hexagonal Cd2Na in P63/mmc, P = 6 GPa
functional: GGA-PBE
electronic density of states near the Fermi level (within about 0.2 eV): 0.304 states/eV per atom

cubic GdPtHgCd in F-43m
functional: PET-OMat-S (machine-learned potential)
mean atomic volume: 22 A^3/atom

Ta2NbC3 in Amm2
functional: GGA-PBEsol
electronic density of states near the Fermi level (within about 0.2 eV): 0.798 states/eV per atom

orthorhombic Ca2OCl2 in Cmmm
functional: DFT-LDA
ΔHf: -2.7 eV atom⁻¹

BiSbSeTe2, 2D sheet
functional: HSE06@PBE
calculated energy gap: 1.1 eV

trigonal TaWN2 in P3m1, (0001) biaxial strain, ε = +1.6%
functional: GGA-PBE
lattice constant a: 3.101 Å
lattice constant c: 12.29 Å
D_calc: 12.74 g/cm^3
mean nearest-neighbour (NN) spacing: 1.977 Å
minimum first-shell distance around W: 1.962 Å
longest W–X distance (X = first-shell neighbor): 2.108 Å

gamma-cobalt orthosilicate, P = 12 GPa
functional: GGA-PBE
mean atomic volume: 9 A^3/atom
expt.: Co2SiO4 (Pnma) at ambient pressure: volume = 10.51 Å³/atom (2 K, diffraction)

monoclinic GaB5N3Sb3 in C2, P = 3 GPa
functional: PET-OMAD-S+D3(BJ) (machine-learned potential)
mean atomic volume: 16 A^3/atom

Sn2OH2 in C2/m
functional: HSE06@PBE
calculated energy gap: 0.8 eV

orthorhombic Fe2OSe in Cmmm, (001) biaxial strain, ε = +2%
functional: PET-OMat-S (machine-learned potential)
strain energy: 9.241 meV/atom
mean in-plane stress σ∥ (positive = tensile): 4.618 GPa

hexagonal MgAu3 in P63/mmc
functional: PET-OMat-S (machine-learned potential)
mean atomic volume: 18 A^3/atom
expt.: MgAu3 (Cmcm): volume = 16.92 Å³/atom (diffraction)

orthorhombic PtRh2Ni3Al6 in Pmm2
functional: GGA-PBEsol
mean atomic volume: 13 A^3/atom

cubic silver selenide (Ag2Se) in Fm-3m, (001) biaxial strain, ε = -1.2%
functional: r2SCAN meta-GGA
mean atomic volume: 22 A^3/atom
expt.: unstrained Ag2Se (P212121): volume = 19.80 Å³/atom (diffraction)

Mo2Te3S, 2D sheet, biaxially strained in plane by +4.8%
functional: SevenNet-0 (machine-learned potential)
strain energy: 31.19 meV/atom
mean normal membrane stress (tension positive): 2.350 N/m

hexagonal Ag3Cu3Sn2 in P-6m2, uniaxial strain ε = +2.4% along [1-100]
functional: MACE-MPA-0 (machine-learned potential)
strain energy: 1.389 meV/atom
uniaxial stress (tension positive): 1.055 GPa

WMoTe4, sheet
functional: GGA-PBEsol
electron affinity (EA): 3.6 eV

orthorhombic SrPbZr2O6 in Pmm2, keeping the CaPbZr2O6 lattice
functional: GGA-PBE
remark: doubtful
electron band mass: 0.98 m0

orthorhombic Zn3SSeTe in Imm2
functional: GGA-PBEsol
remark: without LO-TO splitting
maximum zone-center phonon frequency (no LO-TO splitting): 279 1/cm

CsKHCl in P4mm, +2.4% uniaxial strain along [001], other dimensions held
functional: optB88-vdW
electron band mass: 0.86 m0

TiVGe2Si2 in F222, +0.8% uniaxial strain along [100]
functional: GGA-PBE
longest Si–X distance (X = first-shell neighbor): 2.831 Å
mean transverse strain ε_trans: -0.125 %

monoclinic Pt4SSe4Te3 in Cm, (001) biaxial strain, ε = +3.6%
functional: vdW-DF-cx
electronic density of states near the Fermi level (within about 0.4 eV): 0.284 states/eV per atom

AgAuBr2 in P3m1
functional: HSE06@PBE
remark: doubtful: the step to a band edge, which was taken from another method's bands, may not hold here
calculated energy gap: 1.1 eV

tetragonal TlGaTeSe in P4/mbm
functional: r2SCAN meta-GGA
remark: doubtful: it includes the strain energy of another functional's geometry
total energy with respect to the Ima2-ordered phase: -5.877 meV/atom

ScInN2 in R-3m, +3% uniaxial strain along [0001], other dimensions held
functional: GGA-PBE
mean nearest-neighbour (NN) spacing: 2.307 Å
minimum first-shell distance around In: 2.372 Å
longest In–X distance (X = first-shell neighbor): 2.372 Å

CdMnS2 in R3m
functional: PW91
remark: not the ground state; doubtful: it includes the strain energy of another functional's geometry
ΔHf: -0.6 eV atom⁻¹

TiWAl6 in P4/mmm
functional: EAM (force field)
remark: doubtful: it relaxed to a cell whose proportions differ from the given one's by over 8%
lowest zone-centre optic mode frequency (negative when imaginary): 85.00 1/cm

rhombohedral Li2TaNbS6 in R3
functional: SevenNet-l3i5 (machine-learned potential)
mean atomic volume: 19 A^3/atom

trigonal Al4TeSeS2 in P3m1, (0001) biaxial strain, ε = +1%
functional: GW (G0W0 from PBE)
calculated energy gap: 1.5 eV

tetragonal Ru2Co3Si10 in I4/mmm
functional: GGA-PBE
electronic density of states near the Fermi level (within about 0.4 eV): 0.436 states/eV per atom

trigonal Pt3Ni4Ge3Si in P3m1
functional: MACE-MPA-0 (machine-learned potential)
mean atomic volume: 15 A^3/atom

orthorhombic SbGaS2Te in Imm2, P = 2 GPa
functional: r2SCAN meta-GGA
remark: doubtful: the gap is so narrow that the bands may be crossed or inverted
calculated energy gap: 0.0 eV

pyrochlore bismuth stannate in Fd-3m
functional: GGA-PBEsol
electron band mass: 0.38 m0